Simulation summary

tetragonal TaLaO4 (No. 115) | GW (G₀W₀@PBE) | calculated direct gap E_g,dir 3.634 eV
orthorhombic SnPbOH2 (No. 59) | PBEsol | ΔH_f -0.27 eV/atom
zinc-blende AlP (F-43m), +2.25% biaxial strain in the (001) plane | PET-OMAD-S (machine-learned potential) | minimum optical phonon frequency ω_min at the Γ point (imaginary modes negative) 417.1 cm⁻¹
orthorhombic BiAlAg6 (No. 25) | PET-MAD-S 1.6 (machine-learned potential) | ΔH_f 0.06 eV/atom
tetragonal Sn6LaCa (No. 123), (110) in-plane biaxial strain of +2% | PBEsol | average volume per atom 26.8 Å³/atom
Sr2HfTiO6 (P4/m) | r2SCAN | hole effective mass m_h* harmonically averaged over directions 1.271 m0
MoSSe, two-dimensional structure, biaxial strain ε_∥ = +1% | PBEsol | minimum optical phonon frequency ω_min at the Γ point (imaginary modes negative) 205.7 cm⁻¹
orthorhombic Ti2LaKO6 (No. 25), shear strain of +3.6% between the [001] and [010] directions | PBEsol | average electron effective mass 0.60 m0
Ba2ZrTiO6 (Fm-3m), +1% uniaxial strain along [001], other dimensions held | PBEsol | average nearest-neighbor distance 2.179 Å | minimum first-shell coordination distance d_min of Ti 1.982 Å | distance from titanium to the furthest atom in its first coordination sphere 2.007 Å
orthorhombic PbZrSi2O8 (No. 44), P = 5 GPa | PBEsol | hole effective mass m_h* harmonically averaged over directions 1.647 m0
cubic ZrBaO3 (No. 221), in the unit cell of SrZrO3 | PBEsol (remark: doubtful) | hole effective mass m_h* harmonically averaged over directions 1.171 m0
hexagonal SnPtLa (No. 189) | PBEsol | average volume per atom 23.1 Å³/atom [lab value: SnPtLa (Pnma): volume 23.63 Å³/atom (diffraction)]
trigonal NbTaN2 (No. 164), shear strain of +1.5% between the [1-100] and [0001] directions | PBEsol | N(E) within ~0.2 eV of E_F 0.204 states/eV per atom | strain energy 1.626 meV/atom | shear stress component 3.325 GPa
orthorhombic Al4PAs3 (No. 38) | PBE | average electron effective mass 0.31 m0
monoclinic Ti2SiGe (No. 12) | PET-OMAD-S (machine-learned potential) (remark: without LO-TO splitting) | highest Γ-point phonon frequency 350 cm⁻¹
Mg3SSeTe (P3m1) | SevenNet-0 (machine-learned potential) | bulk modulus B 43 GPa
monoclinic Sc4Se3Te3 (No. 10) | PBE+D3(BJ) | hole effective mass m_h* harmonically averaged over directions 0.269 m0
RhNiCuAl3 (P4mm) | PBEsol | ρ 6.720 g/cm³ | average nearest-neighbor distance 2.525 Å | lattice parameter along the a axis 2.942 Å | c 8.740 Å | average nearest-neighbor distance at the 14-coordinate Rh site 2.725 Å
hcp Mg (P63/mmc), +1.5% biaxial strain in the (10-10) plane | PBE+D3(BJ) (remark: without LO-TO splitting) | highest Γ-point phonon frequency 267 cm⁻¹ [lab value: unstrained Mg (hcp, P63/mmc): highest zone-centre phonon 7.23 THz (290 K, Γ3+ mode, from force-constant fit to measured phonon data)]
hexagonal AlBaGe (No. 187) | PBEsol (remark: without LO-TO splitting) | highest Γ-point phonon frequency 342 cm⁻¹
HfSiC2 (P63mc) | PBEsol | average electron effective mass 0.31 m0
cubic NiCoRuTa (No. 216) | PBEsol | N(E) within ~0.2 eV of E_F 1.020 states/eV per atom | mean Fermi speed 1.705 10⁵ m/s | largest local magnetic moment (spin contribution) 1.660 Bohr magnetons
cubic PtNa2H6 (No. 225) | PBEsol | minimum optical phonon frequency ω_min at the Γ point (imaginary modes negative) 139.7 cm⁻¹ | mean electronic dielectric constant ε_∞ 3.424 | static refractive index n(0) averaged over directions 1.850 | Δn (n_e − n_o) 0.000
rhombohedral TiSiC2 (No. 160) | PBEsol | lattice parameter along the a axis 3.168 Å | c 15.98 Å | ρ 3.583 g/cm³ | average nearest-neighbor distance 1.927 Å